DFT results

1. tetragonal platinum(II) sulfide, -1.5% uniaxial strain along [001]: GW (G₀W₀@PBE) theoretical band gap 1.19 eV; vs experiment: unstrained PtS (P42/mmc): band gap = 0.64 eV (thermal gap)
2. gamma-copper(I) bromide in F-43m: HSEsol theoretical band gap 2.08 eV; vs experiment: band gap = 2.94 eV (298 K)
3. Zr2TaHfN4 in P-6m2: PBEsol theoretical band gap 0.00 eV
4. lithium bifluoride in I4/mcm: HSE06@PBE theoretical band gap 10.29 eV
5. TiTaN2 in P-3m1: PBEsol theoretical band gap 0.00 eV
6. ilmenite-type magnesium metagermanate: r²SCAN theoretical band gap 4.73 eV; vs experiment: MgGeO3 (Pbca): optical gap = 5.68 eV (polycrystal, 295 K, diffuse reflectance)
7. InAuPtSn in P3m1: PBE theoretical band gap 0.00 eV
8. B1 lithium chloride: TPSS theoretical band gap 6.65 eV; vs experiment: band gap = 9.4 eV (rock salt, mostly low-temperature values)
9. B1 barium telluride: GW (G₀W₀@PBE) theoretical band gap 2.54 eV
10. TiMo in Cmmm: LDA theoretical band gap 0.00 eV
11. zincblende gallium arsenide, -1.5% uniaxial strain along [110]: GW (G₀W₀@PBEsol) theoretical band gap 1.28 eV; vs experiment: unstrained GaAs (sphalerite, F-43m): band gap = 1.43 eV (at Γ)
12. Sc2C in R-3m: LDA (VWN) theoretical band gap 0.00 eV